ordered Ti$_{0.5}$Zr$_{0.5}$O$_2$ in R$\bar{3}$m, No. 166 by DFT (PBE) (remark: doubtful: it includes the strain energy of another functional's geometry) -> formation energy per atom -3.04 eV/atom [observed: Ti0.5Zr0.5O2 (orthorhombic alpha-PbO2 type, disordered, Pbcn): formation enthalpy -3.481 eV/atom (powder, 298 K, oxide-melt solution calorimetry with tabulated oxide enthalpies)]
LiCo$_4$Ge$_6$ in I$\bar{4}$2m, No. 121 by DFT (PBE) -> largest local magnetic moment (spin contribution) 0.000 μB
TiPdTe$_4$ in P2/m, No. 10, on the lattice of TiFeTe4 by r2SCAN+rVV10 -> density of electronic states g(E) within roughly 0.4 eV on either side of the Fermi level 0.554 states/eV per atom
ordered Sn$_{0.5}$Ge$_{2.5}$N$_4$ in Pm, No. 6 by DFT (PBEsol) -> lattice parameter a 8.101 Å, cell length b 3.137 Å, c 8.198 Å, crystal density 5.421 g/cm^3, nearest-neighbor distance averaged over all atoms 1.850 Å, conventional-cell β 119.1 °
HgMgS2 in P3m1 by PBE0@PBE -> computed min. direct gap 2.359 eV
Hg7SeSTe5 in Cm, +1.5% biaxial strain in the (001) plane by Stillinger-Weber (force field) -> E$_{strain}$ 3.064 meV atom⁻¹, mean biaxial stress (tension positive) 1.032 GPa
Fe$_2$Co$_3$Cu$_3$ in P4mm, No. 99 by DFT (r2SCAN) -> density of electronic states g(E) within roughly 0.2 eV on either side of the Fermi level 0.644 states/eV per atom, degree of spin polarisation around E$_F$ -60.29 %, largest local magnetic moment (spin contribution) 3.004 μB
ordered Ge$_{0.375}$Si$_{0.625}$ in P3m1, No. 156, -2% biaxial strain in the (0001) plane by Tersoff (force field) -> E$_{strain}$ 10.97 meV atom⁻¹, mean biaxial stress (tension positive) -4.299 GPa
GdMn6GaGe5 in P6mm by PBE+U -> net spin moment 0.33 μB per atom
orthorhombic zinc germanium dinitride in Pna2$_1$, No. 33, +4.5% biaxial strain in the (001) plane, other dimensions held by MACE-MPA-0 (machine-learned potential) -> E$_{strain}$ 56.49 meV atom⁻¹, mean biaxial stress (tension positive) 14.96 GPa
trigonal Mo2SSeTe2 in No. 156, -1% biaxial strain in the (0001) plane by r2SCAN+rVV10 -> E$_{strain}$ 3.007 meV atom⁻¹, mean biaxial stress (tension positive) -2.068 GPa
FeCoB in Amm2, -3% uniaxial strain along [100] by DFT (PBE) -> lattice parameter a 6.884 Å, cell length b 4.286 Å, c 7.118 Å, crystal density 7.945 g/cm^3, nearest-neighbor distance averaged over all atoms 2.082 Å, shortest center-to-vertex distance in the Fe coordination polyhedron 2.147 Å